Computed values

InGa4P3As2 (R3m, rhombohedral), +1% isotropic strain within the (10-10) plane by GFN1-xTB (tight binding) → energy relative to the unstrained cell 1.812 meV/atom, mean in-plane stress, positive in tension 1.228 GPa
AlB3N3As (Imm2, orthorhombic) by DFT (LDA) (remark: doubtful: it includes the strain energy of another functional's geometry) → formation energy -0.82 eV/atom
Sn3Sb5 (Cm, monoclinic), lattice parameters set to Bi3Sb5 values by DFT (PBE) → mean distance to the nearest neighbour 2.952 Å, mean distance from the Sn site to its 6 nearest neighbours 3.252 Å
Gd2FeC4 (Ibam, orthorhombic) by PBE+U → theoretical gap between filled and empty bands at the mesh's k-points, which can be wider than the band gap (0 if under 0.1 eV) 0.00 eV
marshite (CuI) by PW91 → shear modulus (Hill average) 14.95 GPa, Young's modulus (Hill average) 39.84 GPa, elastic constant C11 51.17 GPa, elastic constant C12 33.76 GPa, elastic constant C44 21.48 GPa [experimental value: C11 = 45.1 GPa (sphalerite), C12 = 30.7 GPa (sphalerite), C44 = 18.2 GPa (sphalerite)]
Nb6InPb (Pm-3), +3% biaxial strain in the (001) plane by PET-OMAD-S (machine-learned potential) → volume 19.1 Å³/atom
Al2GaN3 (I4/mmm, tetragonal) by PET-OMat-S (machine-learned potential) → bulk modulus 251 GPa
Ca3Sn2O7 (Cmcm, orthorhombic) by DFT (PBEsol) → hole mass (harmonic mean over directions) 1.654 m_e
SnHgSe2 (R-3m, rhombohedral) by DFT (PBE) → volume 25.8 Å³/atom
SnSi2 (I41/amd, tetragonal) by DFT (PBE) (remark: doubtful) → density of states within about 0.2 eV of the Fermi level 0.328 states/eV per atom
HfTi3O8 (P2/m, monoclinic) by DFT (PBE) → lattice constant a 4.696 Å, lattice constant b 3.051 Å, lattice constant c 9.401 Å, density 5.548 g/cm³, mean distance to the nearest neighbour 1.992 Å, β of the conventional cell 90.11 °
spinel MgCr2O4, uniaxial strain ε = -0.8% along [111] by PET-OMat-S (machine-learned potential) (remark: not the ground state) → volume 10.9 Å³/atom [experimental value: unstrained MgCr2O4 (Fd-3m): volume = 10.32 Å³/atom (293 K, diffraction)]
LaY3O6 (Cm), +1.6% uniaxial strain along [001], other dimensions held by DFT (PBEsol) → theoretical smallest direct gap 4.104 eV
LaAlO3 (P3m1, trigonal) by revPBE → hole mass (harmonic mean over directions) 1.193 m_e
Nb5MoC3N3 (P3m1, trigonal), +1.5% isotropic strain within the (0001) plane by DFT (PBE) → volume 11.1 Å³/atom
Al3PAs2 (Imm2) by hybrid DFT (HSE06) → theoretical smallest direct gap 2.282 eV
InGaAlSb3 (Imm2, orthorhombic), +1% isotropic strain within the (100) plane by DFT (PBEsol) → energy relative to the unstrained cell 1.896 meV/atom, mean in-plane stress, positive in tension 0.979 GPa
MgCdCo2O4 (Pm) by DFT (r2SCAN) (remark: not the ground state) → density 5.151 g/cm³, mean distance to the nearest neighbour 1.990 Å, lattice constant a 5.331 Å, lattice constant b 3.317 Å, lattice constant c 5.809 Å, β of the conventional cell 90.27 °
MgLa2Ge2 (P4/mbm, tetragonal), ε = -3% along [110], all other strain components zero by PET-OMat-S (machine-learned potential) → energy relative to the unstrained cell 8.186 meV/atom, uniaxial stress, positive in tension -3.420 GPa
delta-MoN (P63mc, hexagonal) by PET-OMAD-S (machine-learned potential) → volume 9.8 Å³/atom [experimental value: volume = 10.01 Å³/atom (diffraction)]
D023-ZrGa3 (I4/mmm, tetragonal) by TPSS → density of states within about 0.2 eV of the Fermi level 0.237 states/eV per atom
skutterudite RhSb3 by DFT (PBE) → volume 25.7 Å³/atom [experimental value: volume = 24.59 Å³/atom (diffraction)]
Ga2AlBN4 (Pm, monoclinic) by DFT (LDA) (remark: doubtful: it includes the strain energy of another functional's geometry) → formation energy -0.95 eV/atom
w-BN (P63mc, hexagonal) by non-SCC DFTB (tight binding) → theoretical smallest direct gap 8.847 eV [experimental value: BN (hexagonal (layered), P63/mmc): smallest direct gap = 6.42 eV (film, 300 K, photocurrent excitation spectroscopy)]